Computed values

## AlGa₂P₃ (I4̄m2, no. 119), at the lattice parameters of Ga₂AlAs₃
GGA-PBE results
VRH shear modulus G: 42.76 GPa
Hill Young's modulus E_H: 95.67 GPa
elastic stiffness c11: 103.5 GPa
elastic stiffness c12: 2.63 GPa
elastic stiffness c13: 19.41 GPa

## ZnMg₃Se₄ (P3m1, no. 156)
PET-OMAD-S (machine-learned potential) results
VRH shear modulus G: 14.50 GPa
Hill Young's modulus E_H: 39.60 GPa
elastic stiffness c11: 68.55 GPa
elastic stiffness c12: 40.89 GPa
elastic stiffness c13: 35.61 GPa
elastic stiffness c33: 81.28 GPa

## MgZn3Se2Te2 (Pm)
MACE-MPA-0 (machine-learned potential) results
VRH shear modulus G: 19.79 GPa
Hill Young's modulus E_H: 51.79 GPa
Poisson's ratio (Hill): 0.308
polycrystalline P-wave velocity: 3.873 km/s
transverse acoustic velocity v_T in polycrystalline form: 2.039 km/s
θ_D^el: 224.5 K

## Fe₄Mn (I4/mmm, no. 139)
PET-OMat-S (machine-learned potential) results
VRH shear modulus G: 54.49 GPa
Hill Young's modulus E_H: 127.3 GPa
elastic stiffness c11: 247.3 GPa
elastic stiffness c12: -35.01 GPa
elastic stiffness c13: 40.36 GPa
elastic stiffness c33: 60.66 GPa

## CaCdAsBr (P-6m2)
GGA-PBE results
remark: doubtful
VRH shear modulus G: 10.29 GPa
Hill Young's modulus E_H: 28.06 GPa
elastic stiffness c11: 51.77 GPa
elastic stiffness c12: 42.06 GPa
elastic stiffness c13: 10.08 GPa
elastic stiffness c33: 78.96 GPa

## HfSnSi2O8 (Pm)
MACE-MPA-0 (machine-learned potential) results
VRH shear modulus G: 122.2 GPa
Hill Young's modulus E_H: 309.8 GPa
Poisson's ratio (Hill): 0.268
polycrystalline P-wave velocity: 7.694 km/s
transverse acoustic velocity v_T in polycrystalline form: 4.330 km/s
θ_D^el: 660.8 K

## sulfur (P3₁21, no. 152)
r²SCAN results
VRH shear modulus G: 6.81 GPa
Hill Young's modulus E_H: 17.36 GPa
elastic stiffness c11: 9.16 GPa
elastic stiffness c12: 3.60 GPa
elastic stiffness c13: 6.63 GPa
measured: S (Fddd): Young's modulus = 19.5 GPa; S (orthorhombic, Fddd): shear modulus = 5.3 GPa (single crystal, 298 K, isotropic aggregate value)

## MoGe₃ (Pm3̄n, no. 223)
PET-OMat-S (machine-learned potential) results
VRH shear modulus G: 60.52 GPa
Hill Young's modulus E_H: 155.2 GPa
elastic stiffness c11: 227.5 GPa
elastic stiffness c12: 64.64 GPa
elastic stiffness c44: 49.54 GPa
Poisson's ratio (Hill): 0.282

## 2H-gallium antimonide
LDA results
VRH shear modulus G: 32.42 GPa
Hill Young's modulus E_H: 80.91 GPa
elastic stiffness c11: 102.7 GPa
elastic stiffness c12: 35.58 GPa
elastic stiffness c13: 21.88 GPa
elastic stiffness c33: 116.8 GPa
measured: GaSb (F-43m): shear modulus = 34.2 GPa (isotropic average of measured elastic constants), Young's modulus = 85 GPa (polycrystal, 298 K)

## CuGaCr2Se6 (R3)
SevenNet-0 (machine-learned potential) results
remark: doubtful: it relaxed to a cell whose proportions differ from the given one's by over 8%
VRH shear modulus G: 6.85 GPa
Hill Young's modulus E_H: 18.30 GPa
elastic stiffness c11: 72.87 GPa
elastic stiffness c12: 36.26 GPa
elastic stiffness c13: 6.85 GPa
elastic stiffness c33: 8.90 GPa

## hexagonal cadmium telluride
PBE+D3 results
VRH shear modulus G: 12.59 GPa
Hill Young's modulus E_H: 34.16 GPa
elastic stiffness c11: 57.50 GPa
elastic stiffness c12: 33.78 GPa
elastic stiffness c13: 27.08 GPa
measured: CdTe (F-43m): shear modulus = 13.9 GPa (polycrystal), Young's modulus = 37.3 GPa

## PbHfSr₂O₆ (P4/mmm, no. 123), at 6 GPa
GGA-PBEsol results
VRH shear modulus G: 87.28 GPa
Hill Young's modulus E_H: 225.1 GPa
elastic stiffness c11: 290.9 GPa
elastic stiffness c12: 155.5 GPa
elastic stiffness c13: 88.87 GPa

## LiNaGe₂ (C2, no. 5)
PET-OMAD-S (machine-learned potential) results
VRH shear modulus G: 12.13 GPa
Hill Young's modulus E_H: 32.36 GPa
Poisson's ratio (Hill): 0.334
polycrystalline P-wave velocity: 3.668 km/s
transverse acoustic velocity v_T in polycrystalline form: 1.833 km/s
θ_D^el: 225.0 K

## ScLaSb₂O₆ (R3m, no. 160)
GGA-PBE results
VRH shear modulus G: 17.10 GPa
Hill Young's modulus E_H: 47.07 GPa
Poisson's ratio (Hill): 0.377
polycrystalline P-wave velocity: 4.279 km/s
transverse acoustic velocity v_T in polycrystalline form: 1.904 km/s

## WSSe (P3̄m1, no. 164)
GFN1-xTB (tight binding) results
VRH shear modulus G: 38.43 GPa
Hill Young's modulus E_H: 94.73 GPa
elastic stiffness c11: 193.9 GPa
elastic stiffness c12: 29.71 GPa
elastic stiffness c13: 13.47 GPa

## Be₂MgN₂ (P3̄m1, no. 164)
LDA results
VRH shear modulus G: 185.0 GPa
Hill Young's modulus E_H: 426.8 GPa
elastic stiffness c11: 475.9 GPa
elastic stiffness c12: 76.30 GPa
elastic stiffness c13: 73.88 GPa